Computed values

* YScSi2O7 (C2, no. 5), neutral missing O atom (site 1 of 4), 33-atom cell: WC computed maximum bandgap in the neighbourhood of the Fermi energy 2.635 eV, computed HOMO-LUMO gap 2.635 eV
* ordered Ge0.8Si0.2 (Imma, no. 74): PBE0 computed maximum bandgap in the neighbourhood of the Fermi energy 1.500 eV, computed HOMO-LUMO gap 1.500 eV; vs measured: Ge0.8Si0.2 (diamond, random alloy, Fd-3m): band gap 0.85 eV (300 K)
* wurtzite SiGe (P63mc): PBE computed maximum bandgap in the neighbourhood of the Fermi energy 0.454 eV, computed HOMO-LUMO gap 0.454 eV; vs measured: Si0.5Ge0.5 (alloy, amorphous): optical gap 1.45 eV (film, hydrogenated a-Si,Ge:H, about 50 at.% Ge, glow discharge, Tauc plot)
* ZnAl6SiN8 (Pm): HSE03 computed maximum bandgap in the neighbourhood of the Fermi energy 4.521 eV, computed HOMO-LUMO gap 4.521 eV